We ran r²SCAN+rVV10 on BrNZn$_{2}$ (Pna2$_{1}$, orthorhombic) and found that its E$_{f}$ is -0.52 eV/atom.

We ran r²SCAN+U on O$_{6}$PbV$_{2}$ (C2/m, monoclinic) and found that its E$_{f}$ is -2.15 eV/atom. Experimentally, O6PbV2 (Pnma) has a formation enthalpy of -2.121 eV/atom (room-temperature solution calorimetry).

We ran DFT-r2SCAN on BeS$_{2}$Zn (Pmc2$_{1}$, orthorhombic) and found that its E$_{f}$ is -1.08 eV/atom.

We ran rev-vdW-DF2 on I$_{16}$Pb$_{7}$Zn (Cm, monoclinic) (ISPIN = 1) and found that its E$_{f}$ is -0.60 eV/atom.

We ran DFT-PBE on GePtSr (Pnma, orthorhombic) and found that its E$_{f}$ is -0.79 eV/atom.

When O$_{6}$WY$_{2}$ (I$\bar{4}$2m, tetragonal) is calculated with DFT-r2SCAN, the E$_{f}$ is -3.29 eV/atom. When O6WY2 (P2/c) is measured, the formation enthalpy is -2929 kJ/mol.

We ran DFT-r2SCAN on CaSi$_{2}$Ti$_{4}$Y (Amm2, orthorhombic) and found that its E$_{f}$ is -0.43 eV/atom.

When LiZn2GaO4 (Pc) is calculated with DFT-r2SCAN, the E$_{f}$ is -1.93 eV/atom.

When Ge$_{2}$Pt$_{2}$Rb (I4/mmm, tetragonal) is calculated with DFT-r2SCAN, the E$_{f}$ is -0.48 eV/atom.

When OsSc$_{2}$Zn (Fm$\bar{3}$m, cubic) is calculated with r²SCAN+rVV10, the E$_{f}$ is -0.46 eV/atom.

When AsLa$_{2}$Ni$_{2}$ (Cmcm, orthorhombic) is calculated with r²SCAN+rVV10, the E$_{f}$ is -0.78 eV/atom.

When N$_{2}$OsRe$_{4}$Ti (P$\bar{6}$m2, hexagonal) is calculated with DFT-r2SCAN, the E$_{f}$ is -0.52 eV/atom.

When KLa2Th2Ni4 (Immm) is calculated with r²SCAN+rVV10, the E$_{f}$ is -0.22 eV/atom.

We ran DFT-r2SCAN on CuPtS$_{2}$Sb (Cmc2$_{1}$, orthorhombic) and found that its E$_{f}$ is -0.46 eV/atom.

When K2MgBr4 (I4/mmm) is calculated with DFT-r2SCAN, the E$_{f}$ is -1.85 eV/atom.

We ran DFT-r2SCAN on GdNi$_{3}$ (R$\bar{3}$m, rhombohedral) and found that its E$_{f}$ is -0.32 eV/atom.

We ran r²SCAN+rVV10 on AlLi$_{3}$Te$_{3}$ (C222$_{1}$, orthorhombic) and found that its E$_{f}$ is -0.93 eV/atom.

When BSTh$_{3}$ (P3m1, trigonal) is calculated with r²SCAN+rVV10, the E$_{f}$ is -0.80 eV/atom.

We ran DFT-r2SCAN on ErYRu2 (Fm-3m) and found that its E$_{f}$ is -0.35 eV/atom.

When CaO$_{3}$Se (R$\bar{3}$, rhombohedral) is calculated with r²SCAN+rVV10, the E$_{f}$ is -1.98 eV/atom.

When Au$_{2}$PbU (P6$_{3}$/mmc, hexagonal) is calculated with DFT-r2SCAN, the E$_{f}$ is -0.33 eV/atom.

When RePt3B (P-3m1) is calculated with DFT-r2SCAN, the E$_{f}$ is -0.16 eV/atom.

When CdO$_{6}$Pt$_{3}$ (Cmmm, orthorhombic) is calculated with DFT-r2SCAN, the E$_{f}$ is -0.84 eV/atom.

When Cu$_{3}$Gd$_{2}$ (Cmce, orthorhombic) is calculated with DFT-r2SCAN, the E$_{f}$ is -0.15 eV/atom.